Task: estimate the PBEsol result for CuGaS2 in R-3m (-1.5% biaxial strain in the (0001) plane).
Answer: atomic volume 14.9 Å3/atom
Experimentally, unstrained CuGaS2 (I-42d) has a volume of 18.72 Å³/atom (diffraction).

Q: What does PBE give for 2H-ZnS (hexagonal wurtzite as starting point)?
A: The calculated E_g^dir is 2.078 eV.
As measured, it has a band gap of 3.91 eV (2H, 2 K, gap at Gamma).

Q: What does CHGNet 0.3.0 (machine-learned potential) give for HfZrSiO₆ in No. 156?
A: The atomic volume is 10.2 Å3/atom.

Task: estimate the r2SCAN result for In6PAs5 in Cm (-3% biaxial strain in the (100) plane).
Answer: atomic volume 27.2 Å3/atom

Task: estimate the PBE+D3(BJ) result for Hf2S2SeTe in P3m1.
Answer: ρ_0λ along c 348.5 10⁻¹⁶ Ω m²

Q: What does SevenNet-l3i5 (machine-learned potential) give for HfWCN in P3m1?
A: The minimum optical phonon frequency ω_min at the Γ point (imaginary modes negative) is 112.4 cm^-1.

Task: estimate the rigid-ion Morse (force field) result for MgZnO₂ in No. 166 ((0001)-plane biaxial strain: -3%).
Answer: atomic volume 8.9 Å3/atom

Q: What does RPBE give for B20 PtAl in No. 198 (remark: doubtful)?
A: The DOS within ~0.2 eV of E_F is 0.177 states/eV per atom.